According to RPBE, GdPt (space group Pnma, orthorhombic) has a heat of formation of -1.21 eV/atom. Measurements on GdPt (Pnma) find a formation enthalpy of -218.6 kJ/mol (powder, direct synthesis calorimetry).

According to r²SCAN0, ilmenite cobalt titanate (remark: without LO-TO splitting) has a highest phonon wavenumber at q = 0 (without LO–TO splitting) of 735 1/cm. Experiment gives it a highest zone-centre phonon of 693 cm⁻¹ (ilmenite, single crystal, 300 K, polarized Raman scattering).

At the DD-r²SCANH with spin-orbit coupling level, trirutile zinc antimonate (geometry: r2SCAN) shows a calculated bandgap of 3.83 eV. As measured, ZnSb2O6 (P42/mnm) has a band gap of 3.38 eV (tri-rutile, single crystal, optical absorption).

At the r²SCAN+D3 level, manganese(II) iodide (MnI2) (space group P-3m1, trigonal) (remark: D3 may have made this false) shows a spin moment of manganese of 4.54 μB. When it is measured, the ordered moment is 4.6 μB (trigonal, for Mn, 1.3 K).

According to r²SCAN0, A15 Cr3Ga has a cell volume per atom of 15.7 Å^3/atom. When Cr3Ga (Pm-3n) is measured, the volume is 12.58 Å³/atom (diffraction).

According to RPA, rocksalt sodium iodide (using the r2SCAN-rVV10 relaxed structure) has a heat of formation of -1.55 eV/atom. As measured, it has a formation enthalpy of -288 kJ/mol (298 K).

At the revPBE level, Ba3Dy2P4S16 (space group Pbcn, orthorhombic) shows a cell volume per atom of 27.3 Å^3/atom. Experiment gives it a volume of 24.72 Å³/atom (293 K, diffraction).

According to r²SCAN0, D023 zirconium trialuminide has a cell volume per atom of 17.1 Å^3/atom. In experiments on ZrAl3 (I4/mmm), the volume is 17.26 Å³/atom (diffraction).

At the r²SCAN+D3 level, β-lithium aluminide (space group Fd-3m, cubic) shows a cell length a of 6.288 angstrom. When LiAl (Fd-3m) is measured, a = 6.37 Å (δ, cubic).

According to DFT (LDA), calcium metaniobate (CaNb2O6) (space group Pbcn, orthorhombic) has a cell length a of 14.827 angstrom, a b of 5.639 angstrom and a lattice parameter c of 5.148 angstrom. In the lab, CaNb2O6 (Pbcn) shows a = 14.94, b = 5.73, c = 5.22 Å (single crystal, single-crystal X-ray photographs, on the paper's own axes).

According to r²SCAN+D4, cubic Laves phase GdPt2 has a heat of formation of -1.14 eV/atom. Measurements on it find a formation enthalpy of -299.9 kJ/mol (powder, direct synthesis calorimetry).

According to r²SCAN+D4, chalcopyrite cadmium germanium arsenide has an elastic stiffness coefficient c33 of 83.1 GPa, an elastic stiffness coefficient c44 of 42.9 GPa and an elastic stiffness coefficient c66 of 40.3 GPa. In the lab, CdGeAs2 (I-42d) shows a C33 of 83.4 GPa (tetragonal, single crystal, 298 K), a C44 of 42.1 GPa (chalcopyrite, single crystal, 290 K, ultrasonic wave velocity) and a C66 of 40.8 GPa (chalcopyrite, single crystal, 290 K, ultrasonic wave velocity).